Simulation summary

Crystal & Space group & Case & Theory & Remark & Formation energy from the elements [eV/atom] & experiment \\
\hline
In2AlGaAs3Sb & Pm & - & PBEsol & - & -0.19 & - \\
sodium telluride & Pnma, orthorhombic & - & PBE & - & -0.91 & Na2Te (Fm-3m): formation enthalpy = -349.4 kJ/mol, or -1.207 eV/atom (298 K) \\
GdCo₅ & P6/mmm, hexagonal & - & PBEsol & not the ground state & -0.06 & - \\
ordered Si₂.₅Ge₀.₅N₄ & I-4, tetragonal & - & MACE-MPA-0 (machine-learned potential) & - & -0.87 & - \\
wurtzite indium antimonide & - & - & LAK & doubtful: it includes the strain energy of another functional's geometry & -0.32 & InSb (F-43m): formation enthalpy = -30.5 kJ/mol, or -0.158 eV/atom \\
TiSn2S6 & C2/m & - & PBEsol & doubtful: it includes the strain energy of another functional's geometry & -0.70 & - \\
Cs₃OI & P6₃/mmc, hexagonal & - & SevenNet-l3i5 (machine-learned potential) & - & -1.31 & - \\
rhombohedral BiAlO₃ & - & - & SevenNet-l3i5+D3(BJ) (machine-learned potential) & - & -2.20 & - \\
Sr₂LaTaAs₄ & C2/m, monoclinic & - & PBE & - & -0.97 & - \\
Ti₃NbN₄ & I4/mmm, tetragonal & - & optB88-vdW & doubtful: it includes the strain energy of another functional's geometry & -1.77 & - \\
3R-tungsten disulfide & R3m, rhombohedral & - & vdW-DF & - & -0.95 & WS2 (C7, P63/mmc): formation enthalpy = -259.4 kJ/mol (298.15 K) \\
sodium selenate & Fddd, orthorhombic & - & PBEsol & - & -1.41 & formation enthalpy = -258 kcal/mol (298 K) \\
VMnC & I-4m2, tetragonal & - & MACE-MPA-0 (machine-learned potential) & - & -0.23 & - \\
PdNiGe & Pmn2₁, orthorhombic & - & MACE-MPA-0 (machine-learned potential) & - & -0.35 & - \\
silver(II) oxide & I4₁/a, tetragonal & - & PBE & doubtful: it includes the strain energy of another functional's geometry & -0.06 & AgO (P21/c): formation enthalpy = -0.063 eV/atom (single crystal, 298 K) \\
Hf2VS6 & C2/m & sheet, 1 layer & PBE+D3(BJ) & - & -1.30 & - \\